First-principles data

We ran SCAN0 on a neutral Sr vacancy defect (next to 4 H and 5 O) in Sr₂AlO₃H [I4mm] (35-atom simulation cell) and found that its calculated occupied-unoccupied gap is 0.000 eV, its total magnetic moment per cell is 1.996 Bohr magnetons and its maximum atom-resolved spin moment is 0.298 Bohr magnetons.
We ran GGA-PBEsol on a Mn atom occupying a Pt lattice site in fct CoPt (with 12.5% manganese) and found that its density of electronic states g(E) within roughly 0.4 eV on either side of the Fermi level is 1.264 states/eV per atom, its spin polarisation near the Fermi level is -42.33 %, its total magnetic moment per cell is 20 Bohr magnetons and its maximum atom-resolved spin moment is 3.116 Bohr magnetons.
We ran GGA-PBEsol on IrGaAl₄ [Fddd] and found that its density of electronic states g(E) within roughly 0.4 eV on either side of the Fermi level is 0.317 states/eV per atom.
When the (112̄0) MgLuAlO₄ surface [R3m] (thickness t = 6.7 Å) is calculated with SevenNet-l3i5 (machine-learned potential), the γ_surf is 1.11 J/m².
We ran BEEF-vdW on the (101) surface of Ti2WGe2 [P4/mbm] (12.3 Å film) and found that its work function is 4.19 eV.
When Cr₂CuAgSbS₆ [C2] is calculated with GGA-PBEsol, the Poisson's ratio from the Hill-averaged bulk and shear moduli is 0.383, the v_L (polycrystal) is 4.335 km s⁻¹, the speed of sound (shear waves, polycrystal) is 1.890 km s⁻¹ and the Debye temperature derived from elastic moduli is 229.2 K.
We ran EAM (force field) on PtNi2Cu5 [I4/mmm] and found that its B_0 is 158 GPa.
When RuCoNi [I4mm] is calculated with SOGGA11, the density of electronic states g(E) within roughly 0.4 eV on either side of the Fermi level is 1.539 states/eV per atom, the spin polarisation near the Fermi level is -5.11 % and the maximum atom-resolved spin moment is 0.589 Bohr magnetons.
When the (010) surface of Nb2VSe4 [C2/m] (8.6 Å film) is calculated with GGA-PBEsol (remark: not the ground state), the net magnetic moment μ is 0.37 μ_B/atom.
We ran PET-OMAD-S (machine-learned potential) on a neutral Sb vacancy defect in Zr₅Sb₃Se [P6₃/mcm] (36-atom supercell, referenced to the pure elements) and found that its formation energy is 3.10 eV.
When a Se atom occupying a B lattice site (3-fold site) in UFe₂B₆ [Immm] (1 in every 18 substituted) is calculated with GGA-PBEsol, the energy of substitution is 5.34 eV.
When a neutral O vacancy (site 3 of 3) in SrCaAl4O8 [Imm2] (42-atom cell) is calculated with HSE06 hybrid DFT, the calculated largest energy gap near the Fermi level is 4.031 eV and the calculated occupied-unoccupied gap is 4.031 eV.
When MgPd6Ga8 [R-3] is calculated with r2SCAN meta-GGA, the formation enthalpy is -0.57 eV/atom.
When Mo4Cr3WMn4Al4 [P-43m] is calculated with GGA-PBEsol, the density of electronic states g(E) within roughly 0.4 eV on either side of the Fermi level is 0.815 states/eV per atom, the spin polarisation near the Fermi level is -42.39 %, the maximum atom-resolved spin moment is 1.308 Bohr magnetons, the ΔE_mix vs. F4̄3m MoCrMnAl and F4̄3m MoWMnAl is 8.502 meV/atom, the Hill shear modulus is 95.26 GPa and the Young's modulus (Voigt–Reuss–Hill average) is 249.7 GPa.
We ran rev-vdW-DF2 on a neutral Se vacancy defect in TaMoS₃Se [P3̄m1] (36-atom simulation cell) and found that its density of electronic states g(E) within roughly 0.4 eV on either side of the Fermi level is 0.300 states/eV per atom.
When the (010) Hf₂WIrO₈ surface [Cmm2] (thickness t = 10.2 Å) is calculated with HISS, the work function is 4.33 eV.
We ran r2SCAN+D3(BJ)-ATM on a Ti atom occupying an Ir lattice site in D019 WIr₃ (1 in every 18 substituted) and found that its energy of substitution is -0.54 eV.
We ran PET-OMAD-S (machine-learned potential) on V₃Ru₂Ga₂ [R3̄m] and found that its Hill shear modulus is 76.37 GPa, its Young's modulus (Voigt–Reuss–Hill average) is 203.6 GPa, its C11 is 323.4 GPa, its C12 is 150.7 GPa, its C13 is 130.8 GPa and its C33 is 351.9 GPa.
When SrI2 [Pbca] is calculated with AM05, the formation enthalpy is -2.06 eV/atom. In experiments on SrI2 (Pbca), the formation enthalpy is -562 kJ/mol (quoted from a thermochemical compilation).
We ran GGA-PBEsol on a vanadium atom occupying a Mn lattice site (site 1 of 2) in MgCuMn₃O₈ [C2/m] (1 in every 6 substituted) (remark: doubtful) and found that its density of electronic states g(E) within roughly 0.4 eV on either side of the Fermi level is 0.300 states/eV per atom, its spin polarisation near the Fermi level is 7.32 %, its total magnetic moment per cell is 12.4 Bohr magnetons and its maximum atom-resolved spin moment is 3.313 Bohr magnetons.
When a Sn atom occupying a Mg lattice site in Mg₄Pd₃In [P4/mmm] (1 in every 16 substituted) is calculated with TM (remark: doubtful: it includes the strain energy of another functional's geometry), the energy of substitution is -0.08 eV.
When a neutral Y-on-Rh antisite (site 1 of 3) in Y6RuRh5 [Cmmm] (36-atom cell) is calculated with optB88-vdW, the density of electronic states g(E) within roughly 0.4 eV on either side of the Fermi level is 0.500 states/eV per atom.
We ran DFT-LDA on a neutral Al vacancy in RuCo2NiAl4 [P4/mmm] (32-atom cell) (remark: doubtful: the average over energy may be far from the value at the Fermi level itself, and can even change the other way) and found that its density of electronic states g(E) within roughly 0.4 eV on either side of the Fermi level is 0.583 states/eV per atom.
We ran GGA-PBEsol on a neutral Ir antisite on the Mn site in IrMnO₄ [I4₁md] (24-atom supercell, referenced to the pure elements) and found that its formation energy is 2.87 eV.